Q: What does GGA-PBE give for Sr2CaZr2O7 (I4mm)?
A: The m_h* (harmonic average over directions) is 1.401 m0.

Task: estimate the RPBE result for TlScS2 (P63/mmc) (+1% biaxial strain in the (0001) plane).
Answer: mean atomic volume 25 Å³ per atom

Q: What does GGA-PBE give for a two-dimensional structure of MnNiCl4 (on the lattice of CdNiCl4)?
A: The E_vac − E_CBM is 5.5 eV.

Q: What does r²SCAN+rVV10+SOC give for WSnS4 (No. 156) (on the lattice of WSnSe4)?
A: The density of states within about 0.2 eV of the Fermi energy is 0.336 states/eV per atom.

Q: What does RPBE give for GaAlO3 (R3m)?
A: The formation energy per atom is -2.2 eV atom⁻¹.

Q: What does r²SCAN give for WHf3O8 (No. 12) (on the lattice of WTi3O8)?
A: The density of states within about 0.4 eV of the Fermi energy is 0.413 states/eV per atom.

When SrSnO3 (Pnma) is measured, the volume is 13.13 Å³/atom (diffraction).
Task: estimate the PET-MAD-S 1.6 (machine-learned potential) result for SrSnO3 (R-3).
Answer: mean atomic volume 15 Å³ per atom

Q: What does WC give for In3GaTe2Se2 (No. 22) (+2% uniaxial strain along [001], other dimensions held)?
A: The strain energy is 1.712 meV atom⁻¹ and the σ (uniaxial, tension positive) is 0.919 GPa.

Task: estimate the GGA-PBE result for a two-dimensional structure of ordered Cd0.5Zn0.5Cl2 (+2.4% biaxial strain in its plane).
Answer: strain energy 5.429 meV atom⁻¹ and mean normal membrane stress (tension positive) 1.031 N/m

Task: estimate the MACE-MPA-0 (machine-learned potential) result for PbZrO3 (lead zirconate) (No. 38) (+2% biaxial strain in the (001) plane).
Answer: strain energy 9.078 meV atom⁻¹ and mean in-plane stress (negative in compression) 4.685 GPa

Q: What does GGA-PBE give for TaNbMo4P6 (No. 8) (-4.5% biaxial strain in the (100) plane)?
A: The computed band gap is 0.0 eV.

Task: estimate the vdW-DF-cx result for A-site-ordered spinel CuGaCr4S8.
Answer: magnetic moment per atom 0.8 μ_B/atom

Task: estimate the SevenNet-0 (machine-learned potential) result for ordered Si0.5Ge0.5 (No. 8).
Answer: mean atomic volume 22 Å³ per atom

Q: What does LDA give for TaSbSe5 (No. 6) (at 1 GPa) (remark: doubtful: it relaxed to a cell whose proportions differ from the given one's by over 8%)?
A: The mean atomic volume is 27 Å³ per atom.

Task: estimate the r²SCAN result for ordered Zr0.5Ti0.5Si (No. 65) (remark: doubtful: it includes the strain energy of another functional's geometry).
Answer: formation energy per atom -0.5 eV atom⁻¹

Q: What does MACE-MPA-0 (machine-learned potential) give for ordered Cd0.8Hg0.2S (No. 82)?
A: The lowest zone-centre optic mode frequency (negative when imaginary) is 41.20 cm^-1.